{"formula": "PdRe2O8", "sg": "C2221", "xc": "G0W0 with the Bethe-Salpeter equation (from r2SCAN)", "calculated E_g^opt (G0W0+BSE) [eV]": 1.86, "lowest G₀W₀-BSE excitation energy at Q = 0 [eV]": 1.88, "S_1 exciton binding energy on the G₀W₀ band structure [eV]": 1.29}
{"formula": "TeSeO4", "sg": "Ima2, no. 46", "xc": "G0W0 with the Bethe-Salpeter equation (from r2SCAN)", "remark": "estimated for the indirect exciton, with the direct one at 4.47 eV", "calculated E_g^opt (G0W0+BSE) [eV]": 4.35}
{"formula": "GeTe2Se2S6O18F6", "sg": "P-1", "xc": "G0W0 with the Bethe-Salpeter equation (from r2SCAN)", "calculated E_g^opt (G0W0+BSE) [eV]": 2.12, "lowest G₀W₀-BSE excitation energy at Q = 0 [eV]": 2.12, "calculated electron–hole binding energy counted in the optical gap E_opt [eV]": 1.59}
{"formula": "monoclinic HfO2", "sg": "P21/c", "xc": "G0W0 with the Bethe-Salpeter equation (from r2SCAN)", "calculated E_g^opt (G0W0+BSE) [eV]": 5.62, "lowest G₀W₀-BSE excitation energy at Q = 0 [eV]": 5.70, "calculated electron–hole binding energy counted in the optical gap E_opt [eV]": 0.58, "experiment": "band gap 5.8 eV (monoclinic)"}
{"formula": "CdTiO3", "sg": "Pnma, no. 62", "xc": "G0W0 with the Bethe-Salpeter equation (from r2SCAN)", "calculated E_g^opt (G0W0+BSE) [eV]": 3.64, "lowest G₀W₀-BSE excitation energy at Q = 0 [eV]": 3.64, "calculated electron–hole binding energy counted in the optical gap E_opt [eV]": 0.32, "experiment": "band gap 2.8 eV (powder, diffuse reflectance)"}
{"formula": "CsLiGa2S2Cl4", "sg": "P1, no. 1", "xc": "G0W0 with the Bethe-Salpeter equation (from r2SCAN)", "remark": "estimated for the indirect exciton, with the direct one at 4.85 eV", "calculated E_g^opt (G0W0+BSE) [eV]": 4.76}
{"formula": "ZrMo2O8", "sg": "C2/m, no. 12", "xc": "G0W0 with the Bethe-Salpeter equation (from r2SCAN)", "remark": "estimated for the indirect exciton, with the direct one at 3.98 eV", "calculated E_g^opt (G0W0+BSE) [eV]": 3.81}
{"formula": "ScNbO4", "sg": "I41md", "xc": "G0W0 with the Bethe-Salpeter equation (from r2SCAN)", "remark": "estimated for the indirect exciton, with the direct one at 3.90 eV", "calculated E_g^opt (G0W0+BSE) [eV]": 3.72, "experiment": "ScNbO4 (P2/c): optical gap 4.8 eV (from a fit with excitons, not a Tauc plot, at room temperature, by diffuse reflectance, on a powder)"}
{"formula": "(NF3)(CF4)", "sg": "Cm", "xc": "G0W0 with the Bethe-Salpeter equation (from r2SCAN)", "calculated E_g^opt (G0W0+BSE) [eV]": 8.06, "lowest G₀W₀-BSE excitation energy at Q = 0 [eV]": 8.06, "calculated electron–hole binding energy counted in the optical gap E_opt [eV]": 5.26}